First-principles data

crystal, symmetry, functional, remark, result, experiment
"Zn₀.₄₃₇₅Cd₀.₅₆₂₅Se/Zn₀.₇₅Mg₀.₂₅Se heterostructure, strained to InP (001)", -, HSE06+SOC, -, conduction-band offset (Zn₀.₇₅Mg₀.₂₅Se minus Zn₀.₄₃₇₅Cd₀.₅₆₂₅Se) 0.531 eV; valence-band offset (Zn₀.₄₃₇₅Cd₀.₅₆₂₅Se minus Zn₀.₇₅Mg₀.₂₅Se) 0.126 eV; theoretical E_g(Zn₀.₄₃₇₅Cd₀.₅₆₂₅Se) 1.68 eV; theoretical E_g(Zn₀.₇₅Mg₀.₂₅Se) 2.34 eV, -
GaN/Ga₀.₇Sc₀.₃O₁.₅ interface, -, r2SCAN with hybrid band edges, a learned potential made the glass; this method failed a lab check: barrier for electrons, "conduction band offset (CBO, Ga₀.₇Sc₀.₃O₁.₅ relative to GaN) 0.824 eV", -
cubic BP(100)/cubic Lu₂O₃(100) heterojunction, -, r2SCAN+rVV10 with HSE06 band edges, -, valence-band offset (BP minus Lu₂O₃) 3.45 eV; conduction-band offset (BP minus Lu₂O₃) -0.315 eV, -
cubic InTe(100)/rhombohedral CuGaO₂(011̄2) interface, -, r2SCAN+rVV10 with HSE06 band edges, this method failed a lab check: a barrier's change between two metals on one substrate, barrier height Φ_Bn 0.806 eV; barrier height Φ_Bp 1.63 eV, -
P3221 SiO2(01-11) on I-42d CuAlTe2(110), -, r2SCAN+rVV10 with HSE06 band edges, -, valence-band offset (SiO₂ minus CuAlTe₂) -3.47 eV; conduction-band offset (SiO₂ minus CuAlTe₂) 2.29 eV, -
"In₀.₄₃₇₅Ga₀.₅₆₂₅P/GaAs heterostructure, strained to GaAs (001)", -, HSE06+SOC, -, conduction-band offset (GaAs minus In₀.₄₃₇₅Ga₀.₅₆₂₅P) -0.192 eV; valence-band offset (In₀.₄₃₇₅Ga₀.₅₆₂₅P minus GaAs) -0.459 eV; theoretical E_g(In₀.₄₃₇₅Ga₀.₅₆₂₅P) 1.95 eV; theoretical E_g(GaAs) 1.30 eV, -
P6/mmm VB2(10-11) on I-42d CuAlS2(101), -, r2SCAN+rVV10 with HSE06 band edges, this method failed a lab check: a barrier's change between two metals on one substrate, barrier height Φ_Bn 1.62 eV; barrier height Φ_Bp 1.51 eV, -
tetragonal In(101)/rhombohedral Bi₂Te₃(0001), -, r2SCAN+rVV10, this method failed a lab check: work of separation, work of separation 0.428 J/m^2, -
"tetragonal SnO₂(101)/orthorhombic Si₂N₂O(010), lattice match 4", -, r2SCAN+rVV10, -, work of separation 3.16 J/m^2; minimum interfacial distance 1.66 Å; dipole potential step across the interface -0.320 eV, -
tetragonal Ba₃In₂O₆(001)/cubic NaI(100), -, r2SCAN+rVV10, -, work of separation 0.343 J/m^2; minimum interfacial distance 2.34 Å; dipole potential step across the interface -1.08 eV, -
"In₀.₆₈₇₅Ga₀.₃₁₂₅As₀.₃₁₂₅P₀.₆₈₇₅/Al₀.₅₆₂₅Ga₀.₄₃₇₅As heterostructure, strained to GaAs (001)", -, HSE06+SOC, -, conduction-band offset (Al₀.₅₆₂₅Ga₀.₄₃₇₅As minus In₀.₆₈₇₅Ga₀.₃₁₂₅As₀.₃₁₂₅P₀.₆₈₇₅) 0.512 eV; valence-band offset (In₀.₆₈₇₅Ga₀.₃₁₂₅As₀.₃₁₂₅P₀.₆₈₇₅ minus Al₀.₅₆₂₅Ga₀.₄₃₇₅As) 0.158 eV; theoretical E_g(In₀.₆₈₇₅Ga₀.₃₁₂₅As₀.₃₁₂₅P₀.₆₈₇₅) 1.29 eV; theoretical E_g(Al₀.₅₆₂₅Ga₀.₄₃₇₅As) 1.96 eV, -
Y on AlGaAs2(001), -, DFT (r2SCAN), -, interfacial energy σ -3.36 J/m^2, -
"cubic Al(100)/cubic ZnGa₂O₄(100) interface, lattice match 4", -, r2SCAN+rVV10 with HSE06 band edges, this method failed a lab check: a barrier's change between two metals on one substrate, barrier height Φ_Bn 0.179 eV; barrier height Φ_Bp 4.24 eV, -
hexagonal Mg(0001)/tetragonal Cu₂CdGeSe₄(001), -, r2SCAN+rVV10, -, minimum interfacial distance 2.51 Å; dipole potential step across the interface -0.939 eV, -
orthorhombic KNbO₃(100)/tetragonal BaTiO₃(100) heterojunction, -, r2SCAN+rVV10 with HSE06 band edges, -, valence-band offset (KNbO₃ minus BaTiO₃) -0.655 eV; conduction-band offset (KNbO₃ minus BaTiO₃) -0.649 eV, -
face-centered tetragonal In, -, DFT (r2SCAN), -, atomic volume 26.3 A^3/atom, volume 26.02 Å³/atom (diffraction)
orthorhombic AlO₂H(100)/cubic Ge(100) heterojunction, -, r2SCAN+rVV10 with HSE06 band edges, -, valence-band offset (AlO₂H minus Ge) -4.12 eV; conduction-band offset (AlO₂H minus Ge) 3.06 eV, -
GaN/Al₀.₉Pr₀.₁O₀.₉₁N₀.₃₉ interface, -, r2SCAN with hybrid band edges, a learned potential made the glass; this method failed a lab check: barrier for electrons; 4f levels left out, "conduction band offset (CBO, Al₀.₉Pr₀.₁O₀.₉₁N₀.₃₉ relative to GaN) 2.06 eV", -
matlockite-structured LaOBr(001)/Ni(111) interface, -, r2SCAN+rVV10 with HSE06 band edges, -, barrier height Φ_Bn 1.35 eV, -
Fm-3m Au(100) on I-43d Th3P4(100), -, r2SCAN+rVV10 with HSE06 band edges, this method failed a lab check: a barrier's change between two metals on one substrate, barrier height Φ_Bn -0.107 eV; barrier height Φ_Bp 0.653 eV, -
tetragonal TaO₂(110)/cubic InP(110) interface, -, r2SCAN+rVV10 with HSE06 band edges, this method failed a lab check: a barrier's change between two metals on one substrate, barrier height Φ_Bn 0.168 eV; barrier height Φ_Bp 1.21 eV, -
cubic Ta(100)/tetragonal Zr₃GeO₈(001), -, r2SCAN+rVV10, this method failed a lab check: work of separation, work of separation 2.81 J/m^2, -
PtSTe/Mo₀.₇₅W₀.₂₅S₂ heterobilayer, -, r2SCAN+rVV10 with HSE06 band edges, this method failed a lab check: barrier for holes, valence-band offset (Mo₀.₇₅W₀.₂₅S₂ minus PtSTe) -1.09 eV, -
cubic BeTe(110)/rhombohedral KNdS₂(101̄4) heterojunction, -, r2SCAN+rVV10 with HSE06 band edges, 4f levels left out, valence-band offset (BeTe minus KNdS₂) 0.865 eV; conduction-band offset (BeTe minus KNdS₂) 0.176 eV, -
orthorhombic MgSiN₂(010)/rhombohedral MgPdF₆(011̄2), -, r2SCAN+rVV10, -, work of separation 2.36 J/m^2; minimum interfacial distance 1.60 Å; dipole potential step across the interface -1.61 eV, -
P63/mmc Ta2AlC(0001) on P63/mmc BN(0001), -, r2SCAN+rVV10, -, minimum interfacial distance 2.24 Å; dipole potential step across the interface 1.66 eV, -
trigonal BaMg₂Sb₂(101̄1)/tetragonal ZnSb₂O₆(100), -, r2SCAN+rVV10, -, work of separation 1.22 J/m^2; minimum interfacial distance 1.89 Å; dipole potential step across the interface -2.29 eV, -
"In₀.₁₈₇₅Al₀.₈₁₂₅Sb/AlSb heterostructure, strained to InAs (110)", -, HSE06+SOC, -, conduction-band offset (AlSb minus In₀.₁₈₇₅Al₀.₈₁₂₅Sb) 0.0925 eV; valence-band offset (In₀.₁₈₇₅Al₀.₈₁₂₅Sb minus AlSb) 0.163 eV; theoretical E_g(In₀.₁₈₇₅Al₀.₈₁₂₅Sb) 1.11 eV; theoretical E_g(AlSb) 1.36 eV, -
Fm-3m Yb(100) on P6/mmm ScB2(0001), -, r2SCAN+rVV10, -, work of separation 3.85 J/m^2; minimum interfacial distance 2.51 Å; contact potential difference Φ(Yb) − Φ(ScB₂) -2.97 eV, -
hexagonal Hf₂S(101̄0)/orthorhombic Te₂SO₇(010) interface, -, r2SCAN+rVV10 with HSE06 band edges, this method failed a lab check: a barrier's change between two metals on one substrate, barrier height Φ_Bn 2.44 eV; barrier height Φ_Bp 2.39 eV, -
LiN₃, C2/m, DFT (r2SCAN), -, r2SCAN high-frequency relative permittivity 2.81, -
cubic TiC(100)/orthorhombic GeS(100), -, r2SCAN+rVV10, -, minimum interfacial distance 2.72 Å; dipole potential step across the interface 0.0675 eV, -